DFT results

hexagonal palladium monotelluride, biaxially strained by -1.2% in the (10$\bar{1}$0) plane
functional: PBEsol+DMFT
computed VBM–CBM gap: 0.00 eV
experimental value: unstrained PdTe (NiAs type, P63/mmc): band gap = 0 eV (a metal, no gap)

rhombohedral SrAg$_6$F$_8$ (No. 148)
functional: HSE06
computed VBM–CBM gap: 2.47 eV

hexagonal close-packed lutetium
functional: BLYP
computed VBM–CBM gap: 0.00 eV
experimental value: band gap = 0 eV (a metal, no gap)

trigonal InAlN$_2$ (No. 156), biaxially strained by -1% in the (11$\bar{2}$0) plane
functional: evGW0@r²SCAN
computed VBM–CBM gap: 2.23 eV
experimental value: Al0.5In0.5N (alloy, wurtzite, P63mc): optical gap = 2.56 eV (film, sputtered on sapphire, degenerate n-type 10^20-10^21 cm-3, Burstein-Moss shifted)